DFT results

1. body-centered cubic Ni: EAM (force field) atomic volume 10.8 Å^3/atom [expt.: Ni (Fm-3m): volume 10.94 Å³/atom (diffraction)]
2. hexagonal AlP [P63/mmc, No. 194], 2 GPa, relaxed from P63/mmc: LDA (VWN) (remark: doubtful) N(E) within ~0.2 eV of EF 0.079 states/eV per atom
3. PbSi2CGe2 [P3m1], -1.6% biaxial strain in the (0001) plane: DFT (LDA) calculated E_gap 0.00 eV
4. zinc-blende GaSb [F-43m]: LAK νH 0.210, calculated Vickers hardness (empirical relation) 5.705 GPa, longitudinal sound velocity vl (polycrystalline) 4.453 km/s, aggregate shear-wave velocity VS 2.700 km/s, θD^el 283.8 K [expt.: Poisson's ratio 0.31 (zincblende), microindentation hardness 469 kgf/mm², longitudinal speed of sound 4.3 km/s, transverse speed of sound 2.52 km/s, Debye temperature 265.5 K (sphalerite, from elastic constants, from elastic moduli, at 0 K)]
5. orthorhombic InAlAsBi [Pmm2, No. 25], biaxially strained by -3% in the (100) plane: PBEsol+D3 calculated E_gap 0.00 eV
6. orthorhombic CuSc [Cmcm, No. 63]: PET-MAD-S 1.6 (machine-learned potential) enthalpy of formation -0.27 eV atom⁻¹
7. orthorhombic CsHgBr3 [Amm2, No. 38], at p = 0.5 GPa: PBE+D3 (remark: doubtful) atomic volume 35.1 Å^3/atom [expt.: CsHgBr3 (P32) at ambient pressure: volume 37.04 Å³/atom (296 K, diffraction)]
8. VSbO2F2 [C2/c]: PBE+U largest atomic spin magnetic moment 1.900 μB
9. monoclinic Bi4PO4I [C2/m, No. 12]: DFT-HSE06 calculated minimum direct band gap 0.860 eV
10. tetragonal NbZrGe2O8 [P-4m2, No. 115], at p = 4.5 GPa: DFT-PBEsol (remark: doubtful) N(E) within ~0.4 eV of EF 0.176 states/eV per atom
11. tetragonal NaLaTi2O6 [P4/mmm, No. 123], sheared by +5.4% between the [100] and [001] axes: PBEsol0 calculated minimum direct band gap 4.282 eV
12. rock-salt CsCl [Fm-3m], -1% uniaxial strain along [111]: DFT-PBE energy difference ΔE with respect to the unstrained lattice 0.142 meV atom⁻¹, uniaxial stress (+ tensile, − compressive) -0.131 GPa
13. rhombohedral TiZrO4 [R-3m, No. 166], at p = 9 GPa: DFT-PBEsol harmonic average of the effective mass of holes over crystal directions 0.638 m₀
14. trigonal HgAl2SiO6 [P-3m1, No. 164]: PBE+D3(BJ) a 2.951 Å, unit cell dimension c 14.70 Å, crystal density 5.674 g cm⁻³, average nearest-neighbor distance 1.847 Å
15. orthorhombic W3Nb3PtAg [Pmmm, No. 47], cell parameters taken from W3Mo3PtAg: DFT-r2SCAN bulk modulus B 297 GPa
16. w-BN [P63mc], +0.5% uniaxial strain along [0001]: DFT-PBEsol atomic volume 5.9 Å^3/atom [expt.: unstrained BN (F-43m): volume 5.91 Å³/atom (diffraction)]
17. cubic Mo5W3 [Im-3m, No. 229]: PET-OMat-S (machine-learned potential) atomic volume 15.9 Å^3/atom
18. rhombohedral InAl3O6 [R-3, No. 148], cell parameters taken from GaAl3O6: SevenNet-l3i5 (machine-learned potential) modulus of rigidity (Hill average) 119.2 GPa, isotropic Young's modulus in the Voigt–Reuss–Hill (VRH) scheme 305.5 GPa, elastic stiffness coefficient c11 482.6 GPa, elastic stiffness coefficient c12 197.0 GPa, elastic stiffness coefficient c13 108.1 GPa, elastic stiffness coefficient c33 357.1 GPa
19. rhombohedral RbLaS2 [R-3m, No. 166], biaxially strained by +1.2% in the (10-10) plane: HSE06@PBE calculated minimum direct band gap 3.814 eV
20. KLaTiO4 [P4/nmm], +0.8% biaxial strain in the (001) plane: DFT-r2SCAN a 3.870 Å, unit cell dimension c 13.38 Å, crystal density 4.807 g cm⁻³, average nearest-neighbor distance 2.124 Å, distance from lanthanum to the closest atom in its first coordination shell 2.338 Å, longest La bond length in the first coordination shell 2.779 Å [expt.: unstrained KLaTiO4 (P4/nmm): a = 3.841, c = 13.47 Å (298 K, diffraction)]
21. orthorhombic ZnSiO3 [Imm2, No. 44], biaxially strained by +2% in the (010) plane: DFT-PBEsol atomic volume 9.0 Å^3/atom [expt.: unstrained ZnSiO3 (C2/c): volume 11.05 Å³/atom (diffraction)]
22. cubic Ti3Zn [Pm-3m, No. 221]: MACE-MPA-0 (machine-learned potential) modulus of rigidity (Hill average) 37.25 GPa, isotropic Young's modulus in the Voigt–Reuss–Hill (VRH) scheme 99.58 GPa, elastic stiffness coefficient c11 123.8 GPa, elastic stiffness coefficient c12 90.49 GPa, elastic stiffness coefficient c44 63.37 GPa, νH 0.337
23. trigonal VWSb2 [P-3m1, No. 164]: DFT-PBEsol electronic density of states at the Fermi level N(EF) 0.951 states/eV per atom, spin polarization P close to the Fermi level -42.78 %, largest atomic spin magnetic moment 1.450 μB
24. HfTiO4 [P-4m2], at 5 GPa: PBE0 calculated minimum direct band gap 4.657 eV
25. rhombohedral PtCo3SnS2 [R-3m, No. 166], +0.8% axial strain in the [0001] direction: PET-OMat-S (machine-learned potential) energy difference ΔE with respect to the unstrained lattice 0.437 meV atom⁻¹, uniaxial stress (+ tensile, − compressive) 1.187 GPa
26. ZrTiH2 [Pmmm], +1% biaxial strain in the (010) plane: DFT-PBEsol calculated E_gap 0.00 eV
27. calcite-type ZnCO3: PW91 calculated minimum direct band gap 4.491 eV
28. Rb2AuCuO2 [C2/m]: DFT-PBEsol atomic volume 25.1 Å^3/atom
29. orthorhombic Ba2SrTi3O9 [Cmmm, No. 65], uniaxial strain ∥ [010]: -3.6%, transverse dimensions constant: DFT-PBE me* 0.58 m₀
30. TiVHfS6, sheet: r²SCAN+rVV10 largest atomic spin magnetic moment 1.017 μB
31. tetragonal La2FeAlO6 [P4/mmm, No. 123], at p = 20 GPa: DFT-PBE magnetic moment 0.23 μ_B/atom
32. HfPtSi [F-43m]: DFT-PBEsol me* 1.04 m₀